Simulation summary

PBE run on Na3In2F5 (I4/mmm), constrained to the Na3Li2F5 lattice finished: calculated band gap = 0.87 eV
PBEsol run on Fe2PBi (P-6m2) finished: density of states within about 0.2 eV of the Fermi level = 1.262 states/eV per atom, mean Fermi velocity = 1.960 10⁵ m/s, spin polarisation near the Fermi level = -67.75 %, largest spin moment on one atom = 1.160 μB
PBE run on TiSi2O6 (C222), +1% biaxial strain in the (001) plane finished: lattice constant a = 5.252 Å, lattice constant b = 9.609 Å, lattice constant c = 5.800 Å, density = 2.269 g/cm³, mean distance to the nearest neighbour = 1.661 Å, shortest distance from Si to its first shell of neighbours = 1.637 Å
TPSS run on Ti (Im-3m) finished: density of states within about 0.2 eV of the Fermi level = 2.154 states/eV per atom, mean Fermi velocity = 3.093 10⁵ m/s, Drude plasma energy (mean over directions) = 6.168 eV, resistivity times mean free path, ρλ (mean over directions) = 4.570 10⁻¹⁶ Ω m² [measured: Ti (P63/mmc): plasma energy 2.52 eV (Drude fit by eye to infrared optical constants)]
PBE run on Hf2GeO6 (P-3m1) (remark: doubtful: it includes the strain energy of another functional's geometry) finished: formation energy = -2.62 eV/atom
PBE run on MnFe2Pt3 (P2/m) finished: calculated band gap = 0.00 eV
MACE-MPA-0 (machine-learned potential) run on Zn3HgSeSTe2 (P3m1) finished: volume = 27.5 Å³/atom
GFN1-xTB (tight binding) run on Ga3AlIn2N6 (P31m), ε_[1-100] = -3%, uniaxial finished: energy relative to the unstrained cell = 4.690 meV/atom, uniaxial stress, positive in tension = -3.575 GPa
r2SCAN+rVV10 run on BiSbSe4 (Cmmm) finished: density of states within about 0.2 eV of the Fermi level = 0.632 states/eV per atom
PBE run on Pb2SO5 (C2/m), -1% biaxial strain in the (001) plane finished: energy relative to the unstrained cell = 0.961 meV/atom, mean in-plane stress, positive in tension = -0.825 GPa
PW91 run on Co3NiSi8 (R-3m) finished: density of states within about 0.4 eV of the Fermi level = 0.280 states/eV per atom
PBE run on cubic BaCl2, ε_[001] = +0.75%, uniaxial finished: lowest optical phonon at the zone centre (negative if imaginary) = 113.8 cm⁻¹, mean electronic relative permittivity = 2.885, long-wavelength refractive index (mean over directions) = 1.699, birefringence (extraordinary less ordinary index) = 0.003 [measured: unstrained BaCl2 (monoclinic): refractive index 1.7361 (anisotropic crystal)]